Computed values

Task: estimate the optB88-vdW result for NaSbO3 [Cmcm].
Answer: CBM effective mass 0.46 m_e

Q: What does DFT-r2SCAN give for ZrNi2Al5 [I4/mmm]?
A: The lattice parameter a is 3.995 Å, the lattice constant c is 14.47 Å, the theoretical density is 4.939 g cm⁻³ and the avg. NN distance r_NN is 2.502 Å.
Experimentally, ZrNi2Al5 (I4/mmm) has a = 4.01 Å (tetragonal).

Task: estimate the PET-OMat-S (machine-learned potential) result for Nb2AlN [P6_3/mmc].
Answer: ΔE_f -0.70 eV/atom

Task: estimate the PET-MAD-S 1.6 (machine-learned potential) result for Ag2CdSiSTe3 [Cm] (Cm ordered phase, 50% dissimilar pairs).
Answer: S-wave velocity of the polycrystalline material 1.540 km s⁻¹ and Θ_D (elastic) 167.9 K

Q: What does DD-r²SCANH+SOC give for C5H3ClN2O2 [P1] (at 4 GPa)?
A: The calculated direct band gap is 4.782 eV and the median energy of optical excitations is 10.57 eV.

Task: estimate the HSEsol result for Au7Si2 [P-3m1].
Answer: electronic DOS in a window of about ±0.2 eV centered on the Fermi energy 0.227 states/eV per atom

Task: estimate the r²SCAN+D3(BJ)-ATM result for C4H6N4O3S2 [P-1] (at 2 GPa).
Answer: V/N 9.6 Å³ per atom
When C4H6N4O3S2 (P-1) at ambient pressure is measured, the volume is 10.81 Å³/atom (100 K, diffraction).

Task: estimate the DFT-PBEsol result for Sr3Zn6Sn3PbGe2 [Fmm2] (fixed Sr3Zn6Ga3PbGe2 cell).
Answer: electronic DOS in a window of about ±0.4 eV centered on the Fermi energy 0.310 states/eV per atom

Q: What does MACE-MPA-0 (machine-learned potential) give for VMnFeZn [F-43m]?
A: The longitudinal sound velocity v_l (polycrystalline) is 5.418 km s⁻¹, the S-wave velocity of the polycrystalline material is 2.800 km s⁻¹ and the Θ_D (elastic) is 403.3 K.

Task: estimate the rev-vdW-DF2 result for OF2 [Pnma] (at 4 gigapascals).
Answer: CBM effective mass 1.73 m_e

Task: estimate the PET-OMat-S (machine-learned potential) result for Au9ZnGa2 [P4/mmm].
Answer: V/N 17.6 Å³ per atom

Q: What does mBEEF give for Ca2FeTaO6 [P4/mmm]?
A: The ΔE_f is -2.80 eV/atom.

Task: estimate the TASK result for Hg3Mn3Se2Te4 [P3m1].
Answer: electronic DOS in a window of about ±0.4 eV centered on the Fermi energy 0.035 states/eV per atom, spin polarization near the Fermi level 63.55 % and largest on-site spin moment 4.575 Bohr magnetons

Q: What does DFT (LDA) give for C16H11BrO [P21/c] (at 0.5 GPa)?
A: The hole effective mass (harmonic mean over directions) is 4.261 m_e.

Task: estimate the DFT-r2SCAN result for Ga2Mg5Bi [I4/mmm].
Answer: V/N 21.5 Å³ per atom

Task: estimate the DFT-r2SCAN result for Li2NbVTe4 [P-6m2].
Answer: elastic constant C33 79.04 GPa, elastic constant C44 32.23 GPa, Poisson's ratio (Hill) 0.228, longitudinal sound velocity v_l (polycrystalline) 3.990 km s⁻¹, S-wave velocity of the polycrystalline material 2.368 km s⁻¹ and Θ_D (elastic) 277.0 K

Q: What does MACE-MPA-0 (machine-learned potential) give for Ti3MoPd2 [P-3m1]?
A: The elastic constant C44 is 28.97 GPa, the Poisson's ratio (Hill) is 0.410, the longitudinal sound velocity v_l (polycrystalline) is 5.108 km s⁻¹, the S-wave velocity of the polycrystalline material is 1.996 km s⁻¹ and the Θ_D (elastic) is 268.9 K.

Q: What does DFT-r2SCAN give for ordered Si0.5Sn0.5 [F-43m] (+0.75% biaxial strain parallel to (111))?
A: The V/N is 27.5 Å³ per atom.

Q: What does r²SCAN+D3(BJ) give for CdSe [Fm-3m]?
A: The V/N is 22.6 Å³ per atom.
As measured, CdSe (P63mc) has a volume of 28.05 Å³/atom (diffraction).

Q: What does DFT-r2SCAN give for Cu2SiSe3 [Cmc2_1]?
A: The ΔE_f is -0.35 eV/atom.

Task: estimate the SevenNet-l3i5 (machine-learned potential) result for In2Si2S5O [Cm].
Answer: V/N 21.0 Å³ per atom

Task: estimate the AM05 result for Nb2FeIr3 [Cmmm].
Answer: magnetic moment 0.12 Bohr magnetons per atom

Q: What does DFT-HSE06 give for In2AlGa2P4As [Cm] (uniaxial [100] strain of -2.4%)?
A: The V/N is 22.5 Å³ per atom.

Q: What does DFT-r2SCAN give for NbNi2Al8 [Immm] (+3% biaxial strain in the (100) plane)?
A: The first-shell Ni bond distance (max.) is 2.790 Å and the strain component in the direction normal to (100) is -2.417 %.